SnSiO₄ [No. 82] | DFT-PBE | electron effective mass m* 0.60 m₀
HfTaNb₂C₄ [No. 119] | DFT-PBEsol | wavenumber of the lowest-lying optical phonon at the Brillouin zone centre (negative if imaginary) 147.6 cm-1 | phonon-limited in-plane resistivity ρab at 300 K 18.23 μΩ-cm | phonon-limited resistivity along the c axis at 300 K 32.26 μΩ-cm | e-ph coupling constant 0.667 | electronic MFP λe (T = 300 K) 4.859 nm
Ti₂CuAl [No. 156] | DFT-PBEsol | elastic Debye temperature θD 433.1 K
InB3N4 [P-43m] | revTPSS | electron effective mass m* 0.91 m₀
beta-HgS [No. 216] | PBE+D3 | computed Eg 0.00 eV; vs expt.: HgS (F-43m): optical gap = 0.54 eV (film, absorption edge from transmission and reflection)
L10 PdAu [P4/mmm] | DFT (LDA) (remark: doubtful) | mean density of states in a window of roughly ±0.2 eV centred on EF 0.685 states/eV per atom
TiTa₂VC₄ [No. 123] | SCAN (remark: doubtful: it includes the strain energy of another functional's geometry) | heat of formation -0.71 eV/atom
PdTe₂ [No. 164], uniaxial strain ∥ [11-20]: -4.5% | DFT-PBEsol | mean density of states in a window of roughly ±0.2 eV centred on EF 0.475 states/eV per atom | mean Fermi velocity ⟨vF⟩ 6.952 10⁵ m/s | ħω_p (directional average) 5.884 eV | orientation-averaged ρλ product 12.26 10⁻¹⁶ Ω m² | strain-induced change in total energy 11.40 meV per atom | tension-positive uniaxial stress -3.235 GPa; vs expt.: unstrained PdTe2 (P-3m1): plasma energy = 4.5 eV (in the basal plane, 10 K, infrared reflectivity)